First-principles data

In3VO7 (Cmcm, No. 63) by r²SCAN+U → bulk modulus K 169 GPa
Ta2MoTe6 (C2/m, No. 12) by r²SCAN+D4 → ρ_calc 8.25 g/cm3, formation energy with respect to competing phases 20 meV/atom, density of states at the Fermi level 0.27 per eV per atom
WO(SO4)2 (P21/c) by r2SCAN → enthalpy of formation -1.56 eV per atom
CdZn4Se5 (I-4m2) by DD-RSH-CAM with spin-orbit coupling → calculated band gap 2.56 eV [experiment: Cd0.2Zn0.8Se (alloy, zincblende, F-43m): band gap 2.37 eV (film, 300 K, spectroscopic ellipsometry)]
V20Si4C7As (Cmm2), (111) surface by r2SCAN → γ_surf 2.75 J m-2
MgTi3Ni4 (R-3m, No. 166), (0001) surface plane by RPBE (remark: on the Ni side of (0001), next to Ni and Ti) → DFT-RPBE N2 dissociation barrier relative to the adsorbed molecule 0.11 eV, DFT-RPBE energy of side-by-side N2 dissociation products -2.86 eV
KAu2Sn (Pnma, No. 62) by r2SCAN → shear modulus 14 GPa, E-modulus 38 GPa
BiScTeO6 (P-31c, No. 163), against: Si by G0W0@r²SCAN → calculated G₀W₀ gap 4.09 eV
cubic HfV2O7 (Pa-3, No. 205) by r2SCAN → magnetic moment per atom 0.00 μB per atom
Ba2Ni2Ga (R-3m, No. 166) by optB86b-vdW → enthalpy of formation -0.27 eV per atom
ZnSnBi2 (I-42d, No. 122) by r²SCAN, harmonic → r2SCAN-calculated lowest optical vibrational frequency at Γ (minus sign for imaginary modes) 31 cm⁻¹, r2SCAN frequency of the highest-lying Γ phonon before the LO-TO correction 169 cm⁻¹, lowest phonon frequency at cell-doubling wave vectors from r2SCAN (negative values denote imaginary modes) 26 cm⁻¹, r²SCAN minimum phonon frequency (negative if imaginary, otherwise set to 0) 0 cm⁻¹, ω_max (r2SCAN) 171 cm⁻¹, phonon DOS centroid (r2SCAN) 102 cm⁻¹
Ca3Ni6SiB2 (R-3m) by r2SCAN → calculated band gap 0.00 eV
Fe2O3 (Ia-3, No. 206) by r2SCAN → cell volume per atom 10.3 A^3/atom [experiment: Fe2O3 (R-3c): volume 10.09 Å³/atom (diffraction)]
Cu2CdGeTeS3 (Cm, No. 8), (010) surface plane by r²SCAN+rVV10 → γ_surf 0.62 J m-2
Y7FeAl24O48 (C2, No. 5) by r2SCAN → shear modulus 87 GPa, E-modulus 221 GPa
LaGaSe2 (Pm, No. 6) by r2SCAN → enthalpy of formation -1.60 eV per atom
NbGaSi (Fdd2) by r2SCAN → ρ_calc 6.80 g/cm3, formation energy with respect to competing phases 96 meV/atom, E_coh 5.03 eV per atom, density of states at the Fermi level 0.30 per eV per atom
GeSiO4 (I-4, No. 82) by HSE06 → enthalpy of formation -2.30 eV per atom
Ba2Ge5Si3O18 (P-6), (10-10) surface by r2SCAN (remark: may be polar) → γ_surf 1.39 J m-2
Hf2Al (I4/mcm, No. 140), (001) surface plane by r2SCAN → E_vac − EF 4.53 eV
CaB5O7F3 (Cmc21, No. 36) by r2SCAN → shear modulus 41 GPa, E-modulus 96 GPa
Cu4MnTe4 (I-42m, No. 121) by r2SCAN → cell volume per atom 23.3 A^3/atom
CeCu4Al2 (I4/mmm, No. 139) by r2SCAN → ρ_calc 7.00 g/cm3, formation energy with respect to competing phases 24 meV/atom, E_coh 4.14 eV per atom, density of states at the Fermi level 0.57 per eV per atom
Mg2ZrN2 (P-3m1, No. 164) by r²SCAN+rVV10 → shear modulus 63 GPa, E-modulus 161 GPa
GdF3 (Fm-3m, No. 225) by an estimate of Ce³⁺'s light (r²SCAN+U ΔSCF and a learned potential's force constants) (remark: in a strongly distorted host) → estimated Stokes shift of the Ce³⁺ emission 0.32 eV, estimated FWHM of each of the two Ce³⁺ emission bands at 300 K 229 meV
BaRu2Sb2 (I4/mmm, No. 139), (001) surface plane by r2SCAN → γ_surf 0.59 J m-2
CaAl2O(BO3)2 (R-3c, No. 167) by r2SCAN → electron polaron level depth (E_CBM − ε_pol) 2.95 eV, energy gain on self-trapping of an excess electron 0.39 eV
TlDyS2 (R-3m, No. 166) by r²SCAN+rVV10 → ρ_calc 6.98 g/cm3, formation energy with respect to competing phases -33 meV/atom
spinel ZnGa2O4 by the study of doping limits (r²SCAN, against HSE06's band edges) → n-type doping limit below the conduction band minimum -0.41 eV, E_pin(p-type) − E_VBM 2.05 eV
VMo2C2 (P-3m1, No. 164), NSP calculation by r2SCAN → enthalpy of formation -0.30 eV per atom
CoAl31Bi16P16 (C2) by r²SCAN+rVV10 → cell volume per atom 25.3 A^3/atom
TiV2Mo (Immm, No. 71) by r2SCAN → cell volume per atom 14.8 A^3/atom